Calculated properties

r²SCAN+D3(BJ) predicts that ZrTiSnSe6 (P3m1, #156) (uniaxial strain ε = +1% along [0001]) has a volume of 24.8 Å³ per atom.

Experiment gives BaSnO3 (Pm-3m) a volume of 13.87 Å³/atom (diffraction). r2SCAN predicts that BaSnO3 (C2/m, #12) has a volume of 16.7 Å³ per atom.

r²SCAN-L predicts that PdAuIn2 (P-3m1) (-1.5% biaxial strain in the (0001) plane) has a volume of 21.5 Å³ per atom.

r2SCAN gives LiIn2SbTe2 (I-4m2, #119) (under biaxial strain of -0.75% in the (110) plane) a volume of 33.7 Å³ per atom.

r2SCAN gives Ca3MgO (Pm-3m, #221) a volume of 24.4 Å³ per atom.

PBEsol gives BaCdOS (P63mc, #186) a volume of 23.2 Å³ per atom.

PBEsol gives BaPb3S4 (Cmmm, #65) a volume of 27.2 Å³ per atom.

As measured, TaIr3 (Pm-3m) has a volume of 14.67 Å³/atom (diffraction). vdW-DF3-opt2 predicts that Cu3Au-type TaIr3 has a volume of 14.9 Å³ per atom.

In the lab, AgAlSe2 (I-42d) shows a volume of 23.83 Å³/atom (diffraction). r2SCAN predicts that chalcopyrite AgAlSe2 (I-42d) has a volume of 24.6 Å³ per atom.

r2SCAN gives ScBr2I (P63/mmc, #194) a volume of 32.9 Å³ per atom.

HISS predicts that MnOs2Al3 (Cmmm, #65) has a volume of 13.7 Å³ per atom.

As measured, EuMnSbF (P4/nmm) at ambient pressure has a volume of 21.93 Å³/atom (293 K, diffraction). r2SCAN predicts that EuMnSbF (Pmmn, #59) (pressure: 3 GPa) has a volume of 20.3 Å³ per atom.